DFT results

mBEEF predicts that the (001) surface plane of monoclinic In₂Te in #12 (12.4 Å film) (remark: doubtful) has an electron work function of 4.46 eV.
DFT (PBEsol) predicts that Hg substituting for In (site 1 of 5) in Ca3In12Sn in P4/mmm (1 in 24) has an electronic DOS in a window of about ±0.4 eV centered on the Fermi energy of 0.473 states/eV per atom.
r2SCANh gives a neutral Cd-on-Zn antisite (site 1 of 2) in CdZnSe2 in R3m (32-atom cell) a theoretical largest energy gap near the Fermi level of 1.756 eV and a theoretical energy of the lowest unoccupied state relative to the highest occupied state of 1.756 eV. As measured, undoped CdZnSe2 (alloy, F-43m) has a band gap of 2.1 eV (experimental value quoted from Adachi's 2009 compilation).
TASK gives the (010) surface of ScInN2 in Pmc21 (6.1 Å film) an electron affinity (EA) of 2.92 eV.
r2SCAN meta-GGA gives a neutral antimony interstitial in monoclinic Sb₆ScY₅ in #12 (36-atom cell) an electronic DOS in a window of about ±0.4 eV centered on the Fermi energy of 0.196 states/eV per atom.
SOGGA gives the (101̄0) surface plane of hexagonal Pt₂Sc₃Sn₃ in #189 (12.8 Å film) an electronic DOS in a window of about ±0.2 eV centered on the Fermi energy of 0.523 states/eV per atom.
PET-MAD-S 1.6 (machine-learned potential) gives silicon on the antimony site in hexagonal RuSb₃Zr₅ in #193 (1 in 12) a ΔE_sub of 0.12 eV.
r2SCAN meta-GGA gives neutral indium on the phosphorus site (next to 1 Ga and 3 In) in orthorhombic As₄GaIn₇P₄ in #25 (32-atom cell) a mean radial displacement of the defect's first coordination shell (positive outward) of 0.160 Å and a maximum atomic displacement in the host lattice of 0.252 Å.